DFT results

* Nb4WAl in C2/m: PBEsol atomic volume 17.0 Å3/atom
* CdPbHg6Se8 in Pm: SevenNet-0+D3(BJ) (machine-learned potential) atomic volume 30.5 Å3/atom
* Hf2B3C in Imm2: MACE-MPA-0 (machine-learned potential) atomic volume 9.4 Å3/atom
* Hf2VTa2C5 in Cm: r²SCAN atomic volume 11.2 Å3/atom
* Ta2W3 in Fmmm: PET-MAD-S 1.6 (machine-learned potential) atomic volume 16.7 Å3/atom
* alpha-yttrium dicarbide: r²SCAN atomic volume 13.9 Å3/atom; vs experiment: volume 13.95 Å³/atom (diffraction)
* CdInGaSiAs4 in I-4: WC atomic volume 24.6 Å3/atom
* magnesium monoxide in P63mc: rigid-ion Morse (force field) atomic volume 12.1 Å3/atom; vs experiment: MgO (Fm-3m): volume 9.35 Å³/atom (300 K, diffraction)